Crystal  Symmetry  System  Functional  Remark  Computed energy band gap [eV]  experiment
Mg3ZnS4  Fmm2  -  r2SCAN50  -  6.76  -
HgCd3S4  Amm2  -  r2SCAN  -  0.97  -
SnSrS2  P21/m  -  optB86b-vdW  -  0.64  -
Al6Cu3Sr2  -  thin (10-10)-oriented layer, about 13 Å thick, orientation given in the ordered crystal's axes, with gold in place of the outermost copper  HSE06  -  0.00  -
MnCoGe  P63/mmc  (10-10) surface, 3.5 Å film  HSE06  -  0.00  -
BSe  P-3m1  -  HSE06+D3  -  2.91  -
(100)-oriented InBa2O3F surface  P4/nmm  film thickness 4.2 Å  HSE06  -  3.03  bulk InBa2O3F (P4/nmm): band gap = 4.28 eV (powder, diffuse reflectance)
CrMo  -  thin (110)-oriented layer, ≈10 Å thick, Cr → W substitution at the outermost Cr sites  v2-sregTM  -  0.00  -
Cs2GeI4  I4/mmm  (100) surface, 11.6 Å film  HSEsol  -  1.58  -
(100)-oriented Ta2ZrN surface  P4/nmm  film thickness 6.6 Å  HSE06  -  0.00  -
(010)-oriented TeSe surface  P212121  film thickness 6.6 Å  HSE06  -  1.01  bulk Se0.5Te0.5 (alloy, P3121): optical gap = 0.75 eV (approximate, nominal composition, optical absorption)
GaCoIrHf  F-43m  -  PBEsol  -  0.00  -
MgY2Te4  C2/m  (010) surface, 10.6 Å film  rSCAN  -  1.55  -
(100)-oriented Fe4YbGe2 surface  P42/mnm  film thickness 10.6 Å  HSE03  -  0.00  -
(110)-oriented Cu2NiPd3 surface  P4/mmm  film thickness 6.2 Å  HSE06  -  0.00  -
(110)-oriented InMnHf2 surface  P4/mmm  film thickness 6.6 Å  v2-sregTM  -  0.00  -
(100)-oriented NiPtRhW surface  I-4m2  film thickness 3.8 Å  HSE06  -  0.00  -
16H polytype of CdI2  P63mc  -  LDA  -  2.11  CdI2 (phase not stated): band gap = 3.48 eV
LiSnS2  R-3m  (10-10) surface, 4.3 Å film  TASK  doubtful: a label or description may not fit the structure that was computed  1.69  -
PtSnHfSe6  Cm  ultrathin sheet, number of layers: 1  rVV10  -  0.72  -
(001)-oriented TlO4Br surface  Pnma  film thickness 3.8 Å  LDA  -  2.84  -
NiAs-type NbS  P63/mmc  (10-10) surface, 8.5 Å film  mBEEF  -  0.00  -
IrRuTaMg  F-43m  -  HISS  -  0.83  -
Ir2LaB2C  I4/mmm  -  rev-vdW-DF2  -  0.00  -